Calculated properties

| crystal | symmetry | case | functional | remark | ΔEf [eV per atom] | experimental value |
|---|---|---|---|---|---|---|
| ordered In0.25Ga0.5Al0.25Te | P3m1 | - | PBE+D3(BJ) | - | -0.29 | - |
| TaAl | P-6m2 | - | WC | - | -0.17 | TaAl (phase not stated): formation enthalpy = -19.2 kcal/mol (298 K) |
| Nb3Ru2Al3 | Pmm2 | - | DFT (PBE) | - | -0.34 | - |
| Zr3Si3N8 | R-3m | - | PET-OMat-S+D3(BJ) (machine-learned potential) | - | -1.13 | - |
| HfZr2S6 | Immm | - | DFT (PBEsol) | - | -1.33 | - |
| BN | P6_3/mmc | initial structure: NiAs type | DFT-LDA | doubtful: it includes the strain energy of another functional's geometry | 0.14 | BN (hexagonal, P63/mmc): formation enthalpy = -254.4 kJ/mol, or -1.318 eV/atom (298 K) |
| Ba2AlTaO6 | P4/mmm | - | DFT (PBE) | - | -2.98 | - |
| HfTi2GeO8 | Cm | - | vdW-DF2 | - | -2.97 | - |
| Li3PS2Se2 | P21 | - | r2SCAN+SOC | doubtful: it includes the strain energy of another functional's geometry | -0.97 | - |
| ordered Cd0.5Zn0.5O | R3m | - | DFT-LDA | doubtful: it includes the strain energy of another functional's geometry | -1.36 | - |
| cubic perovskite BaSnO3 | - | optimization started from an orthorhombic Pmmm cell | DFT (PBE) | - | -2.17 | - |
| PtAl2 | I4/mmm | - | DFT (PBEsol) | - | -0.72 | PtAl2 (Fm-3m): formation enthalpy = -252 kJ/mol (quoted from the de Boer and Pretorius compilations) |